Hg2CdSe2S (Cmc21), (100) surface by r2SCAN → ionization potential 5.88 eV
SrZr3N4 (Pm-3m) by r²SCAN+rVV10 → bulk modulus 216 GPa
V₅B₆ (Cmmm) by r²SCAN+rVV10 → density 5.61 g/cm³, energy above competing phases 4 meV/atom, cohesive energy 6.58 eV/atom, states at Fermi level 0.34 per eV per atom
V₂Ti₂AlN₃ (P6₃/mmc) by r2SCAN → volume 10.8 Å³ per atom
AuCsSiS₃ (C2/m) by r²SCAN+rVV10 → net magnetic moment 0.00 μB per atom
alumotantite (aluminum tantalate) by derived from HSE06, and from the study of self-trapping (r²SCAN, with the carrier's self-interaction removed), with any spin-orbit correction → theoretical band gap, with any spin-orbit shift, less the depth of the self-trapped electron's level 4.06 eV
Cd₃RhK (Imma), (100) surface plane by r²SCAN+rVV10 → surface energy 0.77 J/m²
Hf₆GaN₃ (P2₁/m), (301̄) surface plane by LDA → surface energy 1.97 J/m²
VGdF₆ (Fm3̄m) by r²SCAN+U (remark: the magnetic order is undecided) → largest atomic moment 6.84 μB, magnetisation 0.41 T, lead of parallel spins over the best other order -2 meV per magnetic atom
TlRb₅Se₄ (Pmmn) by r²SCAN+rVV10 → volume 42.5 Å³ per atom
c-zirconium(IV) nitride (I4̄3d), point defect Hᵢ by a hydrogen-like model (on r²SCAN's band mass) (remark: a hydrogen-like estimate) → defect's donor level, below the conduction-band bottom 0.00 eV, defect's deepest level, from the nearer band edge 0.00 eV
rhombohedral LaOF (R-3m) by r2SCAN → formation energy -4.16 eV per atom [measured: formation enthalpy = -1211 kJ/mol (powder, 298 K, oxide melt drop solution calorimetry)]
GeAs4Te8 (F-43m) by HSE06 → theoretical least direct gap 0.83 eV, theoretical band gap with spin-orbit coupling 0.24 eV
lanthanum heptatantalate (P6̄c2) by the study of doping limits (r²SCAN, against HSE06's band edges) → n-type doping limit below the conduction-band bottom -0.07 eV
TiBaN₂ (P4/nmm) by the study of doping limits (r²SCAN, against HSE06's band edges) → n-type doping limit below the conduction-band bottom -1.03 eV, p-type doping limit above the valence-band top 0.40 eV
Sc4O4Se3 (Amm2) by r²SCAN+rVV10 → formation energy -2.94 eV per atom
Mg2Ga2Se2S3 (P-3m1), start: r²SCAN by G0W0 from r²SCAN → least direct gap by G0W0 from r2SCAN 3.09 eV, excess of the least direct gap over the band gap by G0W0 from r2SCAN 0.00 eV
Al₉Ir₂Sr (I4₁/amd), (110) surface plane by r2SCAN → work function 3.78 eV
Sc2Cl3 (C2/m), (001) surface by band alignment in G0W0 (on r²SCAN's bands) (remark: about 0.9 eV less on a face of like energy) → ionisation energy by G0W0 5.15 eV, electron affinity by G0W0 at the most stable face 3.87 eV
Bi₄Ba₃Li₄ (Immm) by r²SCAN+rVV10 → net magnetic moment 0.00 μB per atom
CaYO₄ (Cm) by r2SCAN (remark: without LO-TO splitting) → highest zone-center phonon frequency 1198 cm⁻¹
O3-potassium chromite by r2SCAN → net magnetic moment 0.00 μB per atom
InCa₂N (Cmcm) by r2SCAN → shear modulus 34 GPa, Young's modulus 82 GPa
Ba2YInTe5 (Cmc21), (021) surface by r²SCAN+rVV10 (remark: perhaps lowered by a distortion) → surface energy 0.54 J/m²
CdCu₂SiSe₂S₂ (C2) by HSE06 → theoretical least direct gap 1.90 eV, theoretical band gap with spin-orbit coupling 1.88 eV
PtHfSi (Pnma), (013) surface plane by r2SCAN → work function 4.36 eV
Rh16W7MoO48 (Fmmm) by r2SCAN → density 8.13 g/cm³, energy above competing phases 0 meV/atom, cohesive energy 5.45 eV/atom
AlSrSiN₃ (Pmc2₁) by a calculation of Ce³⁺'s light (r²SCAN+U ΔSCF and a learned potential's force constants) → width of each of Ce³⁺'s two emission bands at 300 K 268 meV
geikielite (magnesium titanate) (R3̄) by r²SCAN+U → net magnetic moment 0.00 μB per atom
barium monogermanide (Cmcm) by r2SCAN → bulk modulus 32 GPa
CaMg₆HfB₆O₁₈ (R3̄) by r2SCAN → volume 11.2 Å³ per atom
Ba5(BO3)3Cl (C2221), (130) surface by r2SCAN → surface energy 0.85 J/m²